Simulation summary

With r²SCAN, we obtain for YHO [P-43m] a volume of 12.9 Å³/atom.
With r2SCAN+rVV10, we obtain for rhombohedral Na$_2$LiBi [R3m] a volume of 24.7 Å³/atom.
With r²SCAN, we obtain for tetragonal ScSn$_2$ [I4$_1$/amd] a volume of 23.5 Å³/atom.
Calculations on tetragonal Ca$_2$Mg$_2$Pd [I4/mmm] with r²SCAN yield a volume of 25.4 Å³/atom.
Calculations on cubic Zr$_4$ON$_3$ [Pm-3m] with r²SCAN yield a volume of 12.0 Å³/atom.
With r2SCAN+rVV10, we obtain for monoclinic HgPtS$_2$ [C2/m] a volume of 21.4 Å³/atom.
With r²SCAN, we obtain for tetragonal NaLi$_3$SiO$_4$ [P4$_2$] a volume of 10.2 Å³/atom. When NaLi3SiO4 (I41/a) is measured, the volume is 10.20 Å³/atom (293 K, diffraction).
With r2SCAN+rVV10, we obtain for Ca2Tl6N [P-3m1] a volume of 25.9 Å³/atom.
Calculations on hexagonal Mo$_4$P$_3$Se [P-6m2] with r²SCAN yield a volume of 15.0 Å³/atom.
Calculations on Lu2NiRu [Fm-3m] with GGA-PBEsol yield a volume of 17.4 Å³/atom.
Calculations on tetragonal LuSbTe [P4/nmm] with r2SCAN+rVV10 yield a volume of 26.7 Å³/atom.
Calculations on monoclinic Si$_2$PF$_{11}$ [Cm] with r2SCAN+rVV10 yield a volume of 15.4 Å³/atom.